How well do first-principles methods describe delafossite CuTaN2 (R-3m)?

Volume
- calculated, PET-OMat-S (machine-learned potential): 12.6 Å³/atom
- calculated, r²SCANh: 12.34 Å³/atom
- calculated, r²SCAN+D4: 12.28 Å³/atom
- calculated, PET-OMAD-S (machine-learned potential): 12.2 Å³/atom
- calculated, MACE-MPA-0+D3(BJ) (machine-learned potential): 12.47 Å³/atom
- calculated, r²SCAN+rVV10: 12.28 Å³/atom
- calculated, DFT (PBEsol): 12.27 Å³/atom
- calculated, MACE-MPA-0 (machine-learned potential): 12.73 Å³/atom
- calculated, DFT (PBE): 12.58 Å³/atom
- calculated, LAK: 12.8 Å³/atom
- calculated, hybrid DFT (HSE06): 12.4 Å³/atom
- calculated, B3LYP: 12.76 Å³/atom
- calculated, DFT (r2SCAN): 12.37 Å³/atom
- experiment: 12.38 Å³/atom (293 K, diffraction)

Lattice constant a
- calculated, DFT (r2SCAN): 3.143 Å
- experiment: 3.136 Å (293 K, diffraction)

Band gap
- calculated, DFT (r2SCAN): 0.75 eV
- calculated, mBJ: 0.86 eV
- calculated, LAK: 1.04 eV
- calculated, LDA (VWN): 0.42 eV
- calculated, hybrid DFT (HSE06): 1.53 eV
- calculated, TASK: 0.99 eV
- calculated, DFT (PBE): 0.50 eV
- calculated, TPSS: 0.54 eV
- calculated, r²SCAN+D4: 0.74 eV
- calculated, GLLB-SC: 1.77 eV
- calculated, DD-r²SCANH with spin-orbit coupling: 1.14 eV
- calculated, LDA+U: 0.66 eV
- calculated, DFT (PBEsol): 0.44 eV
- calculated, RPBE+U: 0.88 eV
- experiment: 1.5 eV (delafossite, powder, diffuse reflectance)

Lattice constant c
- calculated, DFT (r2SCAN): 17.43 Å
- experiment: 17.438 Å (powder)